| Compound | Space group | System | Theory | V/N [Å³ per atom] | measured |
|---|---|---|---|---|---|
| Pb2CGe | No. 8 | -1% (100) biaxial strain | PET-MAD-S 1.6 (machine-learned potential) | 24.2 | - |
| Cu3Al5 | Pm | +2% uniaxial strain along [100] | EAM (force field) | 15.1 | - |
| PbAl2HfO6 | No. 44 | - | DFT (PBE) | 10.9 | - |
| macedonite (lead titanium oxide) | - | +0.8% uniaxial deformation along [110] | DFT (PBEsol) | 12.5 | unstrained PbTiO3 (P4mm): volume = 12.66 Å³/atom (90 K, diffraction) |
| HfZr3O8 | No. 111 | +1% (001) biaxial strain | DFT-LDA | 10.8 | - |
| SiSn | No. 194 | - | DFT (PBE) | 23.0 | - |
| CoGeH3 | No. 63 | 4 GPa | rVV10 | 8.7 | - |
| SiGe2N4 | No. 122 | -1.5% (001) biaxial strain | WC | 10.7 | - |
| Ga5P3As2 | R3m | -1.5% uniaxial strain along [1-100] | GFN1-xTB (tight binding) | 22.9 | - |
| boron subphosphide | No. 166 | 1.5 GPa | DFT (PBE) | 8.7 | - |
| In2GaAlAs4 | No. 160 | -1.5% uniaxial deformation along [0001] | SevenNet-0 (machine-learned potential) | 26.4 | - |
| Ti4Co7Ge6 | No. 229 | - | DFT (PBE) | 13.2 | - |
| Mg3H4O5 | P-3m1 | - | MACE-MPA-0+D3(BJ) (machine-learned potential) | 8.3 | - |
| wurtzite cadmium telluride | No. 186 | - | DFT (PBEsol) | 33.9 | CdTe (F-43m): volume = 34.01 Å³/atom (diffraction) |
| K3LiO2 | Pn-3m | - | MACE-MPA-0 (machine-learned potential) | 20.2 | - |
| InGaPAs | No. 160 | - | DFT (PBE) | 25.2 | - |
| BaNaSi4 | P2/m | - | DFT (PBEsol) | 23.5 | - |
| Ir4SiGe3 | Pm | - | PET-OMat-S (machine-learned potential) | 15.7 | - |
| titanium orthosilicate | No. 30 | - | DFT (PBE) | 9.1 | - |
| InGa2AlP4 | No. 115 | - | DFT (PBEsol) | 21.4 | - |
| Li2LaPb | Fm-3m | - | PET-OMat-S (machine-learned potential) | 22.7 | - |
| PtNi3 | No. 10 | 12 GPa | revTPSS | 11.3 | - |
| CdGa2As2 | Cmmm | - | r2SCAN+D3(BJ) | 20.2 | - |
| Sn2SrTi3O9 | No. 65 | 4 GPa | PET-MAD-S 1.6 (machine-learned potential) | 11.8 | - |
| Ti8CN3 | No. 10 | +1.5% uniaxial deformation along [010] | DFT (PBEsol) | 12.3 | - |
| Ni2Al5 | No. 166 | - | PET-OMat-S (machine-learned potential) | 14.2 | - |
| B3N2Sb | P63/mmc | - | rVV10 | 14.4 | - |
| Li2IrReO6 | No. 148 | - | PET-OMat-S (machine-learned potential) | 10.2 | - |
| B2 rhodium aluminide | - | - | DFT (PBEsol) | 13.1 | - |
| CoAg3Cu2 | No. 99 | 4.5 GPa | EAM (force field) | 14.1 | - |
| CsPbCl2Br perovskite | No. 123 | - | DFT (PBE) | 40.2 | - |
| CsLiZnF4 | No. 123 | 8 GPa | PBE+D3 | 14.3 | - |